Calculated properties

MnCrO3 (#2), temp. 600 K | r²SCAN+U | lattice thermal conductivity (k_L) 10 W/(m·K) | isotopically pure lattice thermal conductivity 10 W/(m·K) | phonon thermal conductivity for a grain size of 100 nm 7.2 W/(m·K) | phonon thermal diffusivity D_ph 2.7 mm²/s | C_V 3.80 MJ/(m³ K) | heat-capacity-weighted phonon–phonon linewidth in per cent of frequency 1.9
Ba2Mg2P3 (C2/m) | r²SCAN+rVV10 and r²SCAN | electron Fröhlich coupling constant 1.16 | E_b (electron polaron) 36 meV | electron-polaron mass m_pol 0.79 m₀ | hole Fröhlich coupling constant 1.32 | hole polaron stabilization energy 41 meV | hole-polaron mass m_pol 1.0 m₀
paratellurite (tellurium dioxide) | r2SCAN (remark: without LO-TO splitting) | highest optical phonon frequency at Γ 780 1/cm [experiment: highest zone-centre phonon 786 cm⁻¹ (single crystal, 85 K, Raman scattering)]
Na3CoO3 (P-1) | HSE06 | high-frequency dielectric constant ε_∞ 3.00 | index of refraction 1.73 | birefringence Δn 0.199 | sub-gap reflectivity R 0.072 | optical polarizability 9.08 Å³ per formula unit